| Compound | Symmetry | experiment | Theory | Remark | B0 [GPa] |
|---|---|---|---|---|---|
| Ca3STe2 | I4/mmm | - | PBEsol | - | 44 |
| Mg2NiAu | Fm-3m | - | PBEsol | - | 96 |
| SrPbCd2O2S2 | P3m1 | - | rVV10 | - | 62 |
| PtAuIn2 | P-3m1 | - | HSE06 | - | 100 |
| Bi4Te4I3Cl | Cm | - | rVV10 | - | 22 |
| TaWRu4Rh2 | C2/m | - | PBEsol | - | 319 |
| fluorite cadmium fluoride | - | bulk modulus 100.53 GPa (fluorite, 295 K, isothermal, ultrasonic pulse) | AFQMC | - | 129 |
| ScAlN2 | P4/nmm | - | PBEsol | - | 224 |
| Ta2PtAl3 | P6_3/mmc | - | EAM (force field) | doubtful: it relaxed to a cell whose proportions differ from the given one's by over 8% | 134 |
| Al4PAsSb2 | P-4m2 | - | LDA | - | 67 |
| OsNi5 | Cmmm | - | HSE06 | - | 244 |
| Pt2SiGe | Pmc2_1 | - | PBEsol | - | 177 |
| BaCaSi4 | I-4m2 | - | PBEsol | - | 59 |
| Ta4Pt3 | P6/mmm | - | PBEsol | - | 269 |
| Lu2BiPO8 | C2 | - | PBEsol | - | 156 |
| MoPt2Cu | P4/mmm | - | EAM (force field) | - | 195 |
| iron arsenic sulfide (FeAsS) | P2_1/c | bulk modulus 123 GPa (powder, synchrotron X-ray diffraction in a diamond anvil cell to 28.2 GPa) | PBEsol | - | 165 |
| CaMoN2 | P6_3/mmc | - | PBEsol | - | 237 |
| C40 tungsten disilicide | - | WSi2 (I4/mmm): bulk modulus 222 GPa | PBEsol | - | 235 |
| Ba4Mg2PdAuSn4 | Imm2 | - | PET-OMat-S (machine-learned potential) | - | 32 |
| VMnGa | I4mm | - | PBEsol | - | 200 |
| BiSbTe2I2 | Pm | - | rVV10 | - | 24 |
| BaAuGa3 | I4mm | - | PBEsol | - | 65 |
| K2YBiS4 | P2/m | - | HISS+SOC | - | 46 |
| Ba2PdPtGe6 | Amm2 | - | MACE-MPA-0 (machine-learned potential) | - | 69 |
| SrCu4P2 | R-3m | - | MACE-MPA-0 (machine-learned potential) | - | 85 |
| NaRbAu2 | P4/mmm | - | PBEsol | - | 23 |
| In5P4Sb | I-4 | - | PET-OMat-S (machine-learned potential) | - | 52 |
| HfRuVSi2 | I-4m2 | - | MACE-MPA-0 (machine-learned potential) | - | 183 |
| Ba2TlNbO6 | I4/m | - | SevenNet-0 (machine-learned potential) | - | 117 |
| MgMnNi4Au2N2 | I4/mmm | - | HSE12s | not the ground state; doubtful | 133 |
| ScAgNiSn | F-43m | - | PET-OMat-S (machine-learned potential) | - | 105 |